Computed values

Compound; Space group; Case; Method; Remark; Result; experiment
CaMgFeH6; F-43m; -; r2SCAN meta-GGA; -; "shear modulus (Hill average) 50.04 GPa; Young's modulus (Hill average) 122.0 GPa; elastic constant C11 160.3 GPa; elastic constant C12 28.60 GPa; elastic constant C44 41.59 GPa"; -
WMo; Amm2; uniaxial strain ε = -0.75% along [010]; DFT (PBEsol); -; "longest distance from W to its first shell of neighbours 2.724 Å; mean transverse strain 0.204 %"; -
HfTa2NbC4; I4/mmm; +2.25% biaxial strain in the (110) plane; r2SCAN meta-GGA; -; density of states within about 0.2 eV of the Fermi level 0.299 states/eV per atom; -
monoclinic InSe; C2/m; at 1 GPa; PBE+D3(BJ); without LO-TO splitting; top optical phonon 215 cm-1; InSe (gamma (layered), R3m) at ambient pressure: highest zone-centre phonon 227 cm⁻¹ (Raman)
NbTiCr2N2; P4mm; -; DFT (PBE); -; energy of formation -0.96 eV/atom; -
BaMgS2; R-3m; -; DFT (PBE); -; "hole mass (harmonic mean over directions) 0.456 m_e; shear modulus (Hill average) 23.10 GPa; Young's modulus (Hill average) 60.47 GPa; elastic constant C11 75.48 GPa; elastic constant C12 42.98 GPa"; -
PbGeSSe; R3m; -; PET-OMAD-S (machine-learned potential); without LO-TO splitting; top optical phonon 202 cm-1; -
Pt4SiGe3; I4mm; -; MACE-MPA-0 (machine-learned potential); -; bulk modulus 159 GPa; -